According to r2SCAN+D3, potassium cadmium cyanide (space group Fd-3m) has a length of lattice vector a of 12.792 angstrom. Experimentally, K2Cd(CN)4 (Fd-3m) has a = 12.87 Å (H1_1 (spinel type), diffraction).

According to rev-vdW-DF2, ZrMo2 Laves phase has an incompressibility of 197 GPa. Experimentally, ZrMo2 (Fd-3m) has a bulk modulus of 200.4 GPa (C15 Laves, polycrystal, sample with 5% Mo, corrected for porosity, ultrasonic pulse-echo).

At the r2SCAN0 level, GdPt (space group Pnma) shows a net magnetic moment μ of 3.62 μB/atom. Experimentally, it has a net moment of 3.35 μB/atom (at 4.2 K, from the spontaneous magnetisation).

At the MS2 level, 211 MAX phase Ti2AlC shows a length of lattice vector a of 3.054 angstrom and a c-axis lattice parameter of 13.657 angstrom. Experiment gives Ti2AlC (P63/mmc) a = 3.06, c = 13.62 Å (H phase, Cr2AlC type).

At the revPBE+D3 level, LaFe4Sb12 (space group Im-3) shows a C33 of 228 GPa, a C44 of 50.2 GPa and a C66 of 50.2 GPa.

According to vdW-DF2, Heusler Ni2VGa has a net magnetic moment μ of 0.00 μB/atom.

According to RPBE, hexagonal La2O3 (space group P-3m1) has a length of lattice vector a of 3.964 angstrom and a c-axis lattice parameter of 6.289 angstrom. As measured, La2O3 (P-3m1) has a = 3.935, c = 6.128 Å.

According to PBEsol, cubic potassium metatantalate has a calculated bandgap energy of 2.12 eV. In the lab, KTaO3 (Pm-3m) shows a band gap of 3.6 eV (powder, diffuse reflectance absorption spectroscopy).

At the optB86b-vdW level, KAg2SbS3 (space group P-1) shows an atomic volume of 24.3 Å³/atom. In the lab, it shows a volume of 24.70 Å³/atom (293 K, diffraction).

At the rVV10 level, TbMnO3 (space group Pnma) shows a ΔH_f of -2.85 eV per atom.

According to r2SCAN0, calcite-type gallium orthoborate (on the r2SCAN structure) has a calculated bandgap energy of 7.53 eV.

At the PBE+D3 level, orthorhombic SiS2 (space group Ibam) shows a ΔH_f of -0.66 eV per atom. Experiment gives it a formation enthalpy of -0.8658 eV/atom (298 K).

According to optB88-vdW, zircon-type LuPO4 (space group I41/amd) has a length of lattice vector a of 6.826 angstrom and a c-axis lattice parameter of 6.003 angstrom. In experiments on it, a = 6.792, c = 5.955 Å (zircon).

According to BLYP, MgO (space group Fm-3m) has a ΔH_f of -2.88 eV per atom. In experiments on it, the formation enthalpy is -602 kJ/mol, or -3.12 eV/atom (298 K).

At the LAK level, monoclinic WO3 (space group P21/c) shows a length of lattice vector a of 7.330 angstrom, a lattice constant b of 7.564 angstrom, a c-axis lattice parameter of 10.612 angstrom and a lattice parameter β of 132.71 degrees. In the lab, WO3 (P21/c) shows a = 7.297, b = 7.528, c = 7.68 Å (monoclinic, powder, P21/n setting, XRD Rietveld refinement, on the paper's own axes).

At the PBE+D3 level, cubic Laves phase LuAl2 shows an atomic volume of 18.7 Å³/atom.

According to revPBE+D3, lanthanum hexaboride (space group Pm-3m) has a C33 of 496 GPa, a C44 of 95.8 GPa and a C66 of 95.8 GPa. Experimentally, LaB6 (Pm-3m) has a C44 of 84 GPa (single crystal, 200 K, ultrasonic).

At the RPBE level, Na2IrO3 (space group C2/m) (remark: in its own antiferromagnetic order) shows a net magnetic moment μ of 0.00 μB/atom.

At the r2SCAN level, CdSb (space group Pbca) shows a length of lattice vector a of 6.544 angstrom, a lattice constant b of 8.325 angstrom and a c-axis lattice parameter of 8.637 angstrom. In experiments on CdSb (Pbca), a = 6.47 Å (300 K, on the paper's own axes).

According to MS2, B1 calcium monosulfide has a frequency of the q = 0 transverse optical mode of 230 cm-1. As measured, it has a zone-centre TO phonon of 229 cm⁻¹.

At the HSEsol level, Ni2ZrAl (space group Fm-3m) shows an atomic volume of 13.7 Å³/atom.

At the RPBE level, Cs2SnP2Se6 (space group P2_1/c) (remark: it relaxed far from the starting structure) shows an atomic volume of 41.1 Å³/atom. In the lab, it shows a volume of 32.97 Å³/atom (293 K, diffraction).

At the SCAN level, Ca3Cr2Si3O12 (space group Ia-3d) shows an incompressibility of 164 GPa. Measurements on it find a bulk modulus of 162 GPa (uvarovite, garnet, single crystal, 298 K, adiabatic).

At the AFQMC level, wulfenite (PbMoO4) (space group I41/a) (on the r2SCAN structure) (remark: in a supercell of 12 atoms, carried to the infinite crystal by the RPA) shows an atomic volume of 14.8 Å³/atom. As measured, PbMoO4 (I41/a) has a volume of 14.90 Å³/atom (diffraction).